Simulation summary

HISS predicts that OsGe (space group P213) has a volume per atom of 14.3 Å^3/atom.
r2SCAN meta-GGA gives Rb₂HfBr₄I₂ (space group C2/m, No. 12) (-2.4% uniaxial strain along [010]) a volume per atom of 37.7 Å^3/atom.
PET-OMat-S (machine-learned potential) gives Li₂CrInO₄ (space group C2/m, No. 12) a highest zone-center phonon frequency of the computed cell of 605.7 1/cm.
r2SCAN meta-GGA gives Mg₂AlGa₃O₈ (space group R3̄m, No. 166) (+4.5% shear strain between [11-20] and [1-100]) a minimum optical phonon frequency ω_min at the Γ point (imaginary modes negative) of 136.5 1/cm, a one-third of the trace of the high-frequency dielectric tensor of 3.305 and a long-wavelength refractive index n∞ averaged over polarisation directions of 1.818.
DFT (PBEsol) predicts that Sc₂InYN₄ (space group R3̄m, No. 166) (remark: without LO-TO splitting) has a highest optical phonon frequency at Γ of 609 1/cm.
DFT (PBEsol) predicts that SnS2 (space group Pna21) has a minimum optical phonon frequency ω_min at the Γ point (imaginary modes negative) of 40.52 1/cm.
PET-OMat-S (machine-learned potential) gives Sn4SSe2Te (space group Cmmm) a minimum optical phonon frequency ω_min at the Γ point (imaginary modes negative) of -40.06 1/cm.
r2SCAN meta-GGA predicts that Ga6AlSb7 (space group R3m) has a lattice parameter along the a axis of 4.342 Å, a c of 74.42 Å, a density of 5.321 g/cm3 and an average nearest-neighbor distance ⟨dNN⟩ of 2.656 Å.
DFT (PBEsol) gives Al₈As₇Sb (space group P4̄m2, No. 115) (remark: doubtful) a one-third of the trace of the high-frequency dielectric tensor of 9.901, an average κL at 300 K of 39.43 W/mK, a κL (⊥ c, 300 K) of 39.76 W/mK, a c-axis lattice thermal conductivity at 300 K of 38.78 W/mK, an isotropic average of the lattice thermal conductivity tensor at 300 K in the absence of isotopic disorder of 39.68 W/mK and a long-wavelength refractive index n∞ averaged over polarisation directions of 3.147.
DFT (PBEsol) predicts that MgZnSi₂Sb₂P₂ (space group C2, No. 5) has a formation energy per atom of -0.11 eV per atom.
WC gives SnGeSi₆ (space group P3m1, No. 156) an electronic DOS in a window of about ±0.2 eV centered on the Fermi energy of 0.095 states/eV per atom.
r2SCAN meta-GGA gives NbZrTa2Si2 (space group Fmm2) (on the lattice of HfZrTa2Si2) an electronic DOS in a window of about ±0.2 eV centered on the Fermi energy of 0.602 states/eV per atom, an intraband plasma frequency ωp (isotropic average) of 3.773 eV and a (ρλ)_avg over directions of 14.31 10⁻¹⁶ Ω m².
WC gives BaSc₂Te₄ (space group Cccm, No. 66) a direction-averaged hole mass mh (harmonic mean) of 1.056 mₑ.
r2SCAN+rVV10 predicts that HfTi₂Te₆ (space group P3̄1m, No. 162) (-1% biaxial strain in the (0001) plane) has a volume per atom of 28.1 Å^3/atom.
DD-RSH-CAM gives aluminum tetraoxycarbide (space group Cmc2₁, No. 36) (+2% uniaxial strain along [010], other dimensions held) a calculated lowest direct band-gap energy E_dir of 6.734 eV.
PET-OMat-S (machine-learned potential) gives TiSiC2 (space group P3m1) (remark: without LO-TO splitting) a highest optical phonon frequency at Γ of 727 1/cm.
PBE0 gives rutile GeO2 (space group P42/mnm) (-1% biaxial strain in the (110) plane) a calculated lowest direct band-gap energy E_dir of 4.695 eV. In experiments on unstrained GeO2 (rutile, P42/mnm), the band gap is 4.68 eV.
DFT (PBEsol) gives Zn₇S₅SeTe (space group R3m, No. 160) a density of 5.712 g/cm3, an average nearest-neighbor distance ⟨dNN⟩ of 2.516 Å, a lattice parameter along the a axis of 3.616 Å, a c of 63.49 Å and an average distance from the Zn site to its first coordination shell of 2.555 Å.
PET-OMAD-S (machine-learned potential) gives CdGa₄Sb₄S (space group R3m, No. 160) a minimum optical phonon frequency ω_min at the Γ point (imaginary modes negative) of 28.13 1/cm, an average κL at 300 K of 11.01 W/mK, a κL (⊥ c, 300 K) of 12.17 W/mK, a c-axis lattice thermal conductivity at 300 K of 8.672 W/mK and an isotropic average of the lattice thermal conductivity tensor at 300 K in the absence of isotopic disorder of 11.17 W/mK.
rVV10 gives VMoNbS₆ (space group Cm, No. 8) (-2% biaxial strain in the (001) plane) a volume per atom of 18.0 Å^3/atom.
vdW-DF-cx gives La₂PdIrMg₄ (space group Amm2, No. 38) (remark: doubtful: it includes the strain energy of another functional's geometry) a formation energy per atom of -0.47 eV per atom.
DFT-LDA gives InGa₃Sb₃As (space group Cm, No. 8) a formation energy per atom of -0.13 eV per atom.
DFT-LDA predicts that YCuOTe (space group P4/nmm) has a volume per atom of 17.3 Å^3/atom.
PET-OMAD-S (machine-learned potential) gives MgLu3C (space group Pm-3m) a shear modulus (VRH average) of 52.73 GPa, a VRH-averaged elastic modulus E of 129.4 GPa, an elastic stiffness constant C11 of 159.9 GPa, an elastic stiffness constant C12 of 38.31 GPa, an elastic stiffness constant C44 of 47.93 GPa and a Poisson's ratio (Voigt–Reuss–Hill average) of 0.227.
DFT (PBEsol) predicts that Ga₄As₃Bi (space group P4̄3m, No. 215) has a volume per atom of 24.8 Å^3/atom.
evGW0@r2SCAN predicts that Hg₃MgSeTe₃ (space group Pmm2, No. 25) has a calculated band gap of 0.48 eV.
r2SCAN meta-GGA predicts that MgCdPbZnSe₄ (space group I4̄, No. 82) (+2% uniaxial strain along [110], other dimensions held) has a total (electronic + ionic) dielectric constant of 10.5.
PET-OMat-S+D3(BJ) (machine-learned potential) predicts that antiperovskite Ca₃SnO (space group Pm3̄m, No. 221) (+2.25% biaxial strain in the (110) plane) has a minimum optical phonon frequency ω_min at the Γ point (imaginary modes negative) of 100.3 1/cm.
r2SCAN+D3(BJ)-ATM gives LuInB2O6 (space group R-3) a calculated lowest direct band-gap energy E_dir of 4.957 eV.
r2SCAN meta-GGA gives Cs₂RbSbF₆ (space group R3, No. 146) (remark: doubtful: two programs disagree under PBEsol) a c of 15.84 Å.
DD-RSH-CAM predicts that MgZn3S4 (space group P-43m) (on the lattice of Zn3CdS4) has a calculated band gap of 4.17 eV. In the lab, Zn0.75Mg0.25S (alloy, P63mc) shows a band gap of 3.95 eV (film, 300 K, optical transmission).
PET-MAD-S 1.6 (machine-learned potential) gives HfZrTi₂N₂ (space group Pm, No. 6) (remark: without LO-TO splitting) a highest optical phonon frequency at Γ of 567 1/cm.